Al8As7Sb in Cm, In substituting for Al (site 5 of 8), 1 in 16; r2SCAN; theoretical maximum bandgap in the neighbourhood of the Fermi energy 1.460 eV; theoretical energy gap between occupied and unoccupied states 1.460 eV
Ba2MnWO6 in I4/mmm, Mo substituting for W, 1 in 4; HSE06 (remark: not the ground state; doubtful: the result may owe much to the strain of another method's geometry); theoretical maximum bandgap in the neighbourhood of the Fermi energy 1.214 eV; theoretical energy gap between occupied and unoccupied states 1.214 eV
InSiTe3 in P-31m; DD-r²SCANH; theoretical maximum bandgap in the neighbourhood of the Fermi energy 1.115 eV; theoretical energy gap between occupied and unoccupied states 1.115 eV
stannite-type Cu2ZnSnS4; r²SCAN+rVV10; theoretical maximum bandgap in the neighbourhood of the Fermi energy 0.313 eV; theoretical energy gap between occupied and unoccupied states 0.313 eV
Ga2PAs in P1, Al substituting for Ga (site 3 of 4), under +2% of biaxial strain in the (010) plane ({110} on the underlying cubic axes), 1 in 16; evGW@r²SCAN; theoretical maximum bandgap in the neighbourhood of the Fermi energy 1.839 eV; theoretical energy gap between occupied and unoccupied states 1.839 eV [lab value: undoped Ga2PAs (alloy, F-43m): band gap 2.0 eV (300 K)]
rhombohedral perovskite BiAlO3; r²SCANh; theoretical maximum bandgap in the neighbourhood of the Fermi energy 4.030 eV; theoretical energy gap between occupied and unoccupied states 4.030 eV
SnS2 in I4_1/amd, C-on-S substitution, 1 in 16; HSE06; theoretical maximum bandgap in the neighbourhood of the Fermi energy 1.275 eV; theoretical energy gap between occupied and unoccupied states 1.275 eV [lab value: undoped SnS2 (phase not stated): band gap 2.18 eV (bulk)]
ICl in Cm; rVV10 (remark: doubtful: it relaxed to a cell whose proportions differ from the given one's by over 8%); theoretical maximum bandgap in the neighbourhood of the Fermi energy 1.554 eV; theoretical energy gap between occupied and unoccupied states 1.554 eV
Ga4Al2AsSb5 in P1, neutral Ga-on-Al antisite defect (next to 4 Sb), 36-atom cell; CAM-B3LYP+SOC; theoretical maximum bandgap in the neighbourhood of the Fermi energy 2.493 eV; theoretical energy gap between occupied and unoccupied states 2.493 eV
pyrochlore Lu2Sn2O7, Y-on-Lu substitution, 1 in 8; HSE06; theoretical maximum bandgap in the neighbourhood of the Fermi energy 4.437 eV; theoretical energy gap between occupied and unoccupied states 4.437 eV
Li10N3Br in P-6m2, neutral Li vacancy (12-fold site), 28-atom cell; TASK; theoretical maximum bandgap in the neighbourhood of the Fermi energy 2.047 eV; theoretical energy gap between occupied and unoccupied states 0.399 eV
ZrSe3 in P21/m; DSH; theoretical maximum bandgap in the neighbourhood of the Fermi energy 1.250 eV; theoretical energy gap between occupied and unoccupied states 1.250 eV [lab value: optical gap 1.2 eV (ZrSe3 type, optical absorption)]